{"formula": "AgMo3", "sg": "Pm-3m, #221", "xc": "DFT (PBEsol)", "average volume per atom [A^3/atom]": 15}
{"formula": "layered perovskite MgK2F4", "xc": "DFT (PBEsol)", "wavenumber of the lowest-lying optical phonon at the Brillouin zone centre (negative if imaginary) [cm⁻¹]": 111.7, "directionally averaged lattice thermal conductivity κL at 300 K [W/m·K]": 3.207, "basal-plane (⊥ c) lattice thermal conductivity at T = 300 K [W/m·K]": 3.811, "phonon thermal conductivity along the c-axis at 300 K [W/m·K]": 2.001, "mean κ_lat of the monoisotopic crystal at T = 300 K [W/m·K]": 3.228}
{"formula": "AlB2-type YB2", "xc": "DFT (PBEsol)", "ρab (phonon-limited, 300 K) [micro-ohm cm]": 12.16, "phonon contribution to the c-axis resistivity at 300 K [micro-ohm cm]": 14.89, "dimensionless electron–phonon coupling λel-ph": 0.380, "300 K electron mean free path [nm]": 10.04, "expt.": "resistivity 39 μΩ cm (AlB2 type, single crystal, in the basal plane), resistivity 39 μΩ cm (300 K)"}
{"formula": "halite (NaCl)", "case": "[110] axis strained uniaxially by -1.6%", "xc": "DFT (PBEsol)", "wavenumber of the lowest-lying optical phonon at the Brillouin zone centre (negative if imaginary) [cm⁻¹]": 168.7}
{"formula": "GaSrSiH", "sg": "P3m1, #156", "xc": "DFT (PBEsol)", "Voigt–Reuss–Hill shear modulus [GPa]": 45.53, "Young's modulus (Voigt–Reuss–Hill average) [GPa]": 107.4, "elastic stiffness coefficient c11 [GPa]": 155.4, "elastic stiffness coefficient c12 [GPa]": 36.42, "elastic stiffness coefficient c13 [GPa]": 24.61}
{"formula": "Zn3V", "sg": "Pm-3m, #221", "case": "external pressure of 2 GPa", "xc": "DFT (PBEsol)", "a-axis length [Å]": 3.748, "density [g/cm³]": 7.794, "mean nearest-neighbour (NN) spacing [Å]": 2.650, "shortest bond length from V to its first coordination sphere [Å]": 2.650, "first-shell V bond distance (max.) [Å]": 2.650, "relative change in volume ΔV/V0 [%]": -1.398, "expt.": "Zn3V (Pm-3m) at ambient pressure: a = 3.848 Å (diffraction)"}
{"formula": "HfTaC2", "sg": "P-3m1, #164", "xc": "DFT (LDA)", "enthalpy of formation [eV/atom]": -0.4}
{"formula": "rock-salt LiF", "case": "+1% biaxial strain in (111), no Poisson relaxation", "xc": "PBE0@PBE", "calculated electronic band gap [eV]": 12.1, "expt.": "unstrained LiF (rock-salt, Fm-3m): band gap 14.0 eV (approximate)"}